Computed values

[r2SCAN meta-GGA] PaAl3 [I4/mmm]: bulk modulus K = 93 GPa
[r²SCAN+rVV10] KTiVO5 [P2_1/c]: bulk modulus K = 40 GPa
[r2SCAN meta-GGA] SrCu2O2 [I4_1/amd]: bulk modulus K = 83 GPa
[r²SCAN+rVV10] BaCN2 [I4/mcm]: bulk modulus K = 67 GPa [experiment: bulk modulus = 69 GPa (tetragonal, powder, 300 K, high-pressure synchrotron X-ray diffraction in diamond anvil cell)]
[r²SCAN+rVV10] RbNa2Au3Bi2 [R-3m]: bulk modulus K = 27 GPa
[r2SCAN meta-GGA] CaFe2Ge2 [C2/m]: bulk modulus K = 81 GPa
[r2SCAN meta-GGA] Sc2MgC [P-3m1]: bulk modulus K = 69 GPa
[r2SCAN meta-GGA] gadolinium oxyselenide [I4/mmm]: bulk modulus K = 87 GPa
[DFT (PBE)] t-lanthanum orthoniobate: bulk modulus K = 110 GPa [experiment: LaNbO4 (C2/c): bulk modulus = 111 GPa]
[r2SCAN meta-GGA] W3ReB2 [Fmm2]: bulk modulus K = 361 GPa
[r2SCAN meta-GGA] Re2O5F [Cmmm]: bulk modulus K = 233 GPa
[r²SCAN+rVV10] Cr2Mn2Ge2N [I-4m2]: bulk modulus K = 102 GPa